KDyP4O12 (C2/c): calculated and measured properties

Volume. Calculations give 13 Å³/atom with DFT-r2SCAN. In the lab it is 13.05 Å³/atom (diffraction).